DFT results

Q: What does MACE-MPA-0 (machine-learned potential) give for rhombohedral WNbCSi (space group R3m)?
A: The V/N is 13.4 A^3/atom.

Q: What does PBEsol give for α-gallium oxide (space group R-3c) (at 15 GPa)?
A: The V/N is 9.2 A^3/atom.
In the lab, Ga2O3 (C2/m) at ambient pressure shows a volume of 10.44 Å³/atom (273 K, diffraction).

Q: What does LDA give for TiSiC2 (space group P3m1)?
A: The V/N is 11.4 A^3/atom.

Q: What does PBE+D3(BJ) give for rhombohedral AgBiPI (space group R3m)?
A: The V/N is 26.0 A^3/atom.

Q: What does r2SCAN give for monoclinic W2GeSi3 (space group Cm) (-1% uniaxial strain along [001])?
A: The V/N is 13.7 A^3/atom.

Q: What does PET-OMat-S (machine-learned potential) give for scheelite-type zirconium germanate?
A: The V/N is 10.8 A^3/atom.
Experimentally, it has a volume of 10.41 Å³/atom (diffraction).

Task: estimate the r2SCAN result for cubic HfSn3Se8 (space group Pm-3m).
Answer: V/N 25.6 A^3/atom

Q: What does PET-OMat-S+D3(BJ) (machine-learned potential) give for tetragonal MgSnO2 (space group P4mm) (at 2 GPa)?
A: The V/N is 15.6 A^3/atom.